DFT results

Compound & Symmetry & Case & Method & Remark & Calculated band gap [eV] & measured \\
\hline
ScTaO4 & C2/m & - & HSEsol & - & 5.11 & - \\
Hf$_{4}$SeS$_{3}$Te$_{4}$ & P3m1, No. 156 & freestanding sheet, 2-layer slab & LDA & - & 0.00 & - \\
tetragonal tungsten silicide & - & (101) face, 14.8 Å thick & GGA-PBE & - & 0.00 & WSi2 (hexagonal, P6222): band gap = 0.4 eV (film, resistivity vs temperature) \\
epsilon-gallium monotelluride & - & freestanding sheet, 2-layer slab & HSE06@PBE & - & 1.36 & GaTe (C2/m): band gap = 1.67 eV (nanostructure, 4 layers, room-temperature photoluminescence peak) \\
GeBiSbTe4 & R3m & sheet, 2 layers & GLLB-SC & - & 0.84 & bulk GeBiSbTe4 (trigonal, R-3m): band gap = 0.2 eV \\
Sb$_{2}$As$_{2}$P$_{3}$I$_{3}$ & - & freestanding sheet & GGA-PBEsol & - & 0.31 & - \\
NbS$_{2}$Cl$_{2}$ & C2/m, No. 12 & freestanding sheet, 2-layer slab & PBE+D3(BJ) & - & 1.49 & bulk NbS2Cl2 (C2/m): band gap = 1.89 eV (single crystal, 298 K, indirect, optical absorption) \\
cadmium hafnate & Cm, No. 8 & - & HSE06@PBE & - & 3.73 & - \\
WPtNi & Imm2, No. 44 & (100) face, 5.4 Å thick & GGA-PBE & - & 0.00 & - \\
α-caesium lead iodide & - & - & GGA-PBEsol & - & 1.20 & - \\
anti-K2NiF4-type Ca$_{4}$Bi$_{2}$O & - & (100) face, 4.7 Å thick & GGA-PBEsol & - & 0.66 & - \\
rock-salt caesium chloride & - & (110) face, 22.5 Å thick & HSE06+D3(BJ) & - & 5.34 & bulk CsCl (Pm-3m): band gap = 8.1 eV \\
LaSO & Cmce, No. 64 & (110) face, 8.0 Å thick & HSE06+D3(BJ) & - & 2.92 & bulk LaSO (Cmce): band gap = 2.56 eV (powder, diffuse reflectance) \\
gallium bismide & - & thin (110)-oriented layer, roughly 11 Å in thickness, outermost Bi sites occupied by As & r²SCAN & - & 0.00 & - \\
In$_{3}$Ga$_{2}$AsSb$_{4}$ & R3m, No. 160 & (11$\bar{2}$0) face, 9.0 Å thick & revPBE+D3(BJ) & - & 0.90 & - \\
cadmium(II) selenide & P4/nmm, No. 129 & - & HSE & - & 1.57 & CdSe (hexagonal, P63mc): band gap = 1.74 eV \\
GeBi$_{2}$Te$_{4}$ & R3m, No. 160 & freestanding sheet, layer number N = 1 & rev-vdW-DF2 & - & 0.29 & bulk GeBi2Te4 (R-3m): band gap = 0.23 eV \\
SrCdF$_{4}$ & R$\bar{3}$m, No. 166 & - & HSEsol & - & 6.19 & - \\
W$_{2}$MoReS$_{8}$ & Pm, No. 6 & freestanding sheet, layer number N = 1 & rev-vdW-DF2 & - & 0.00 & - \\
indium gallium zinc oxide & R3m, No. 160 & (11$\bar{2}$0) face, 8.4 Å thick & HSE06@PBE & - & 2.93 & bulk InGaZnO4 (R-3m): band gap = 3.27 eV (powder, optical gap) \\
HfSnS4 & Imma & - & r²SCAN & - & 0.76 & - \\
Sb4Se2STe3 & Cm & - & rSCAN & - & 0.00 & - \\
Sn2GeSe6 & C2/m & - & PBE+D3(BJ) & doubtful: the gap is so narrow that the bands may be crossed or inverted & 0.05 & - \\
Zr$_{3}$Ti$_{2}$C$_{5}$ & C2/m, No. 12 & (010) face, 9.2 Å thick & PW91 & - & 0.00 & - \\
Zn$_{2}$SSe & R3m, No. 160 & (11$\bar{2}$0) face, 3.9 Å thick & HSE06@PBE & - & 3.71 & - \\
MoP & P-6m2 & (11-20) surface, 9.7 Å film & RPBE & - & 0.00 & bulk MoP (P-6m2): band gap = 0 eV (a metal, no gap) \\
lithium aluminum tetrafluoride & P$\bar{4}$3m, No. 215 & - & vdW-DF-cx & - & 6.97 & - \\
Au$_{2}$Cu & P$\bar{3}$m1, No. 164 & (0001) face, 13.2 Å thick & LDA & - & 0.00 & - \\
InGaSSe & P6$_{3}$mc, No. 186 & freestanding sheet, 4-layer slab & HSE06@PBE & - & 1.50 & - \\
Al$_{5}$GaSe$_{3}$S$_{3}$ & - & freestanding sheet & GGA-PBE & - & 2.04 & - \\
HgMg$_{2}$ZnS$_{2}$Te$_{2}$ & P1, No. 1 & - & HSEsol & - & 0.99 & - \\
(10-10)-oriented InGaAl2O6 surface & #164 & 8.2-Å-thick slab & PBE+D3(BJ) & - & 1.71 & - \\